CsGeFI2 [P4/mmm] by PET-MAD-S 1.6 (machine-learned potential) (remark: without LO-TO splitting) → ω_max(Γ) 141 cm⁻¹
Nb1 Se5 Ta1 [Cm, No. 8], -3% uniaxial strain along [001] by DFT-PBE → mean atomic volume 30.9 A^3/atom
KNaH2Te2 [Pm], +3.6% uniaxial strain along [010], other dimensions held by PBE+D3 → CBM effective mass 0.31 m_0
GeSi3 [P3m1], +1.2% biaxial strain in the (0001) plane by DFT-PBEsol (remark: doubtful: the gap is so narrow that the bands may be inverted) → CBM effective mass 0.28 m_0
TiO2 (titanium dioxide) [Pca2_1, No. 29], on the lattice of HfO2 by DFT (LDA) → calculated band gap Eg 1.80 eV; vs experiment: unstrained TiO2 (phase not stated): band gap 3.05 eV (above 800 K)
zinc blende tantalum nitride [F-43m, No. 216] by PW91 (remark: doubtful: it includes the strain energy of another functional's geometry) → energy per atom referenced to the P-62m structure 495.5 meV atom⁻¹
SnSi5 [P3m1] by DFT (r2SCAN) (remark: doubtful: the gap is so narrow that the bands may be inverted) → CBM effective mass 0.28 m_0
2H-aluminum phosphide, +3% uniaxial strain along [11-20] by DFT-PBEsol → mean atomic volume 20.7 A^3/atom
MgGeO3 (magnesium metagermanate) [P4mm, No. 99], at 1.5 GPa by DFT (r2SCAN) → CBM effective mass 0.26 m_0
Nb2S5 [I4/mmm], at 2 GPa by DFT (r2SCAN) → density of electronic states g(E) within roughly 0.2 eV on either side of the Fermi level 0.403 states/eV per atom
SnO2 (tin dioxide) [C222_1, No. 20] by DFT (LDA) → mean atomic volume 21.1 A^3/atom; vs experiment: SnO2 (P42/mnm): volume 11.91 Å³/atom (diffraction)
Fe1 Mn1 [Pm-3m, No. 221] by DFT-PBEsol → ΔHf 0.09 eV atom⁻¹